First-principles data

ordered GeS₀.₅Se₁.₅ (space group Cm, no. 8), (001) biaxial strain, ε = -2.4%; SevenNet-l3i5+D3(BJ) (machine-learned potential) (remark: doubtful: it relaxed to a cell whose proportions differ from the given one's by over 8%); strain energy E_s: 6.238 meV per atom; average in-plane stress (tensile positive): -1.609 GPa
SiB (space group R3m), on the lattice of AlB; r2SCAN; ab-plane ρ × λ: 6.683 10⁻¹⁶ Ω m²; ρ × λ parallel to the c axis: 5.739 10⁻¹⁶ Ω m²
B5N3PAs (space group Imm2), +1.5% shear strain between [001] and [100]; r²SCAN0; computed bandgap: 2.12 eV
Ba2MgSb2 (space group Cmc21); r²SCAN+D3(BJ); formation energy: -1.16 eV/atom
post-perovskite MgGeO₃, (100) biaxial strain, ε = +0.5%; CHGNet 0.3.0 (machine-learned potential); volume: 9.6 Å³/atom; vs lab value: unstrained MgGeO3 (C2/c): volume 10.88 Å³/atom (293 K, diffraction)
Pt₃ZnGa₂ (space group P4/mmm, no. 123); PET-OMat-S (machine-learned potential); bulk modulus B_0: 165 GPa
CrGa₂S₄ (space group P-3m1, no. 164), (0001) biaxial strain, ε = +0.75%; r²SCAN+rVV10; DOS within ~0.2 eV of E_F: 0.525 states/eV per atom; spin polarization P close to the Fermi level: 76.34 %; max. atomic spin moment m_s: 3.509 Bohr magnetons; strain energy E_s: 0.881 meV per atom; average in-plane stress (tensile positive): 0.947 GPa
Hf₃VC₄ (space group Pmmm, no. 47); r²SCAN-L; DOS within ~0.2 eV of E_F: 0.313 states/eV per atom